First-principles data

1. LiAg2Cd [Fm-3m, No. 225], on the lattice of ScAg2Cd: PBEsol (remark: without LO-TO splitting) highest zone-center phonon frequency 272 cm-1
2. LuTaO4 [Imm2, No. 44]: r2SCAN energy relative to the Cmmm order 25.64 meV/atom
3. Mg3GaN [Pm-3m, No. 221]: PBEsol bulk modulus 78 GPa
4. Cs2Sn2Cl3Br3 [P4mm, No. 99], +1.6% biaxial strain in the (110) plane, other dimensions held: LDA calculated smallest direct gap 0.919 eV; vs experiment: unstrained CsSnCl1.5Br1.5 (alloy, Pm-3m): band gap = 2.26 eV (diffuse reflectance)
5. La2FeAlO6 [R-3, No. 148], -1.5% biaxial strain in the (0001) plane: PBEsol (remark: doubtful) net magnetic moment 0.10 μB/atom
6. Ni3B [R-3c, No. 167], on the lattice of Ni3C: PBE mean distance to the nearest neighbour 1.919 Å, mean distance from the B site to its 6 nearest neighbours 1.919 Å
7. Hf2MoNb2N5 [I4mm, No. 107]: LDA density of states within about 0.2 eV of the Fermi level 0.415 states/eV per atom
8. Sr2NbTiO6 [P4/mmm, No. 123]: MACE-MPA-0 (machine-learned potential) volume 13.0 Å³/atom
9. Ru2GeSi [P2_1, No. 4], +1.6% uniaxial strain along [001]: PBEsol lattice constant a 4.726 Å, lattice constant b 4.738 Å, lattice constant c 4.846 Å, density 9.269 g/cm³, mean distance to the nearest neighbour 2.412 Å, shortest distance from Ru to its first shell of neighbours 2.397 Å
10. FeMo2 [P-3m1, No. 164], P-3m1 order with 42% unlike pairs: MS2 volume 14.3 Å³/atom
11. LiBiSe2 [R-3m]: vdW-DF-cx formation energy -0.80 eV/atom
12. LuInGa2O6 [R3, No. 146], +1.6% biaxial strain in the (0001) plane, other dimensions held: PBEsol+D3 calculated band gap 2.17 eV
13. Be2YN2Cl [P-6m2, No. 187], -0.8% biaxial strain in the (0001) plane: PBE lattice constant a 3.099 Å, lattice constant c 8.438 Å, density 4.032 g/cm³, mean distance to the nearest neighbour 2.002 Å, shortest distance from Y to its first shell of neighbours 2.365 Å, longest distance from Y to its first shell of neighbours 2.365 Å
14. Li2Be2AsSb [P-6m2, No. 187]: PBE+D3(BJ) hole mass (harmonic mean over directions) 0.316 m_e
15. WP2 [P6_3/mmc, No. 194]: LDA volume 16.0 Å³/atom; vs experiment: WP2 (Cmc21): volume = 14.64 Å³/atom (diffraction)
16. AlGaO3 [Cm, No. 8]: TASK calculated band gap 4.82 eV; vs experiment: AlGaO3 (alloy, R-3c): band gap = 6.45 eV (film, XPS energy-loss onset)
17. Ge4STe3 [Pm, No. 6], +4.5% biaxial strain in the (010) plane: r²SCAN+rVV10 (remark: doubtful) mean electron effective mass 0.38 m_e
18. Cd2SeTe [R3m, No. 160], +2% biaxial strain in the (0001) plane, other dimensions held: PBE lowest optical phonon at the zone centre (negative if imaginary) 33.28 cm⁻¹
19. HfZrO4 [P-4m2, No. 115], +3.6% uniaxial strain along [001]: revPBE energy relative to the unstrained cell 9.242 meV/atom, uniaxial stress, positive in tension 6.592 GPa
20. WB4 [Immm, No. 71]: r²SCAN+rVV10 (remark: doubtful: it includes the strain energy of another functional's geometry) formation energy -0.13 eV/atom
21. MoCrB4 [P6/mmm, No. 191]: WC net magnetic moment 0.00 μB/atom
22. Sc3InN4 [I4/mmm, No. 139]: r2SCAN volume 11.8 Å³/atom
23. CaSrHf2O6 [P4/mmm, No. 123], at 10 GPa: MACE-MPA-0 (machine-learned potential) volume 13.3 Å³/atom
24. Mo2Te3S, two-dimensional (2D) nanosheet, +4.8% biaxial strain in its plane: r²SCAN+SOC (remark: doubtful) ionization energy 4.77 eV